indium aluminum phosphide (In<sub>3</sub>AlP<sub>4</sub>) (I-42m), -2.4% biaxial strain in the (100) plane by DFT-r2SCAN => calculated band gap 1.7 eV [lab value: In3AlP4 (alloy, P63mc): band gap = 2.05 eV (nanostructure, 300 K, cathodoluminescence)]
K<sub>2</sub>S<sub>2</sub>Se<sub>2</sub>SnTh (P2/m) by DFT-HSE06 => calculated band gap 1.9 eV